Within MACE-MPA-0 (machine-learned potential), Ge1 Li1 N1 O1 (Pmmn, #59) is found to have a volume of 9.2 Å³ per atom. Within GAM, Al1 As1 Ga1 Sb1 (Pmm2, #25) (at 3 GPa) is found to have a volume of 26.2 Å³ per atom. Within DFT (r2SCAN), Mo5 Pt2 W1 (P-4m2, #115) is found to have a volume of 15.5 Å³ per atom. Within MACE-MPA-0 (machine-learned potential), BaPbO3 (R-3) is found to have a volume of 18.0 Å³ per atom. As measured, BaPbO3 (C2/m) has a volume of 15.47 Å³/atom (diffraction). Pb2 Ru1 (I4/mcm, #140) (at 4.5 GPa) was studied in hybrid DFT (HSE06), where its volume equals 20.6 Å³ per atom. Ba1 Fe1 O6 Sr1 Ta1 (F-43m, #216) was studied in DFT (PBEsol) (remark: not the ground state), where its volume equals 12.8 Å³ per atom. Within r2SCAN+SOC, MgLu2GeO6 (R3) (+1.2% biaxial strain in the (0001) plane) is found to have a volume of 11.2 Å³ per atom. Within DFT (r2SCAN), CaMn2P2 (P-3m1) is found to have a volume of 17.8 Å³ per atom. Bi2 S2 Se1 (R3m, #160) was studied in PBEsol+D3(BJ), where its volume equals 24.9 Å³ per atom. Within DFT (PBEsol), Hg6 S2 Se3 Te1 (P1, #1) is found to have a volume of 28.5 Å³ per atom. Ag3ScIn2Te6 (C2) was studied in hybrid DFT (HSE06), where its volume equals 34.2 Å³ per atom. Within PET-MAD-S 1.6 (machine-learned potential), YAP (YAlO3) (-0.8% biaxial strain in the (001) plane) is found to have a volume of 10.1 Å³ per atom. In experiments on unstrained YAlO3 (P63/mmc), the volume is 12.34 Å³/atom (diffraction). Within DFT (PBEsol), Au2 Sc1 Si2 (I4/mmm, #139) is found to have a volume of 17.3 Å³ per atom. Within DFT (r2SCAN), Ge2 Ni2 Sc1 (I4/mmm, #139) is found to have a volume of 14.9 Å³ per atom. Within PET-OMat-S (machine-learned potential), hexagonal La2O3 (+2.4% biaxial strain in the (10-10) plane) is found to have a volume of 16.9 Å³ per atom. As measured, unstrained La2O3 (Ia-3) has a volume of 18.62 Å³/atom (diffraction). Within SevenNet-l3i5 (machine-learned potential), C1 Ti1 V1 (I41md, #109) (remark: doubtful: it relaxed to a cell whose proportions differ from the given one's by over 8%) is found to have a volume of 12.2 Å³ per atom.